DFT results

| formula | space group | system | method | remark | result | experimental value |
|---|---|---|---|---|---|---|
| HfZr3C4 | I4/mmm | - | PBE+rVV10L | - | mean density of states in a window of roughly ±0.4 eV centred on EF 0.157 states/eV per atom | - |
| hcp Al | P6₃/mmc | In at a substitutional site (InAl), 2.08% In | PBE | doubtful | mean density of states in a window of roughly ±0.4 eV centred on EF 0.379 states/eV per atom | - |
| cubic ordered AgBr₀.₇₅Cl₀.₂₅ | Pm3̄m | - | PBE | - | orientationally averaged electronic relative permittivity εr,∞ 5.679; polarization-averaged long-wavelength refractive index 2.383; birefringence Δn (ne − no) 0.000 | - |
| (0 0 1) tetragonal silver rhenium oxide AgReO₄ surface | I4₁/a | 11.3 Å film | r2SCAN | - | E_vac − E_VBM 7.3 eV | - |
| In2Ga2SSe3 | P3m1 | - | PBE+D3(BJ) | - | formation energy per atom -0.5 eV/atom | - |
| BiSbTe3 | - | sheet | LAK | - | electron affinity 4.0 eV | - |
| (1 1 1) diamond-cubic Ge surface | Fd3̄m | 16.6 Å film, hydrogen-capped | PBE | - | surface energy referenced to the bulk and molecular H₂ 0.277 J/m2 | - |
| ordered Ga₀.₅Al₀.₅N | - | slab model of the (112̄0) surface, about 8 Å thick, with Sc for the outermost Ga | PBE | - | avg. NN distance rNN 1.894 Å; geometric thickness (center to center of the outermost atoms) 6.756 Å; distance from a substituent to the closest unsubstituted atom of the slab 2.026 Å | - |
| (112̄0) trigonal tantalum molybdenum nitride TaMoN₂ surface | P3m1 | 4.6 Å film | PBE | - | mean density of states in a window of roughly ±0.2 eV centred on EF 0.395 states/eV per atom | - |
| chalcopyrite CuGaS₂ | - | - | r2SCAN | - | calculated width of the largest electronic gap close to EF 1.256 eV; calculated occupied-unoccupied gap 1.256 eV | band gap = 2.38 eV (chalcopyrite, 298 K) |
| rhombohedral zirconium tantalum carbide ZrTaC₂ | R3̄m | neutral missing C atom (VC), 28-atom cell, from the pure elements | PBE | - | ΔEf 0.7 eV | - |
| rhombohedral ordered In₀.₅GaAl₀.₅O₃ | R3 | - | PBEsol | - | effective mass of electrons 0.24 m0 | - |
| ordered Hf₀.₂₅Zr₀.₇₅SnS₂Se₂ | - | 2D sheet | PBE | - | calculated energy band gap 0.0 eV | - |
| (1 1 0) cubic zinc telluride ZnTe surface | F4̄3m | 6.6 Å film | PBEsol | - | E_vac − E_VBM 5.3 eV | ionisation energy = 5.75 eV ((110) face) |
| PbSe | Cmcm | sheet, 3 layers | rev-vdW-DF2 | - | avg. NN distance rNN 2.836 Å; geometric thickness (center to center of the outermost atoms) 14.84 Å; average layer spacing d_avg 5.997 Å | - |
| (1 0 0) tetragonal lanthanum ruthenium silicide LaRuSi₃ surface | I4mm | 6.4 Å film | rev-vdW-DF2 | - | electron work function 4.2 eV | - |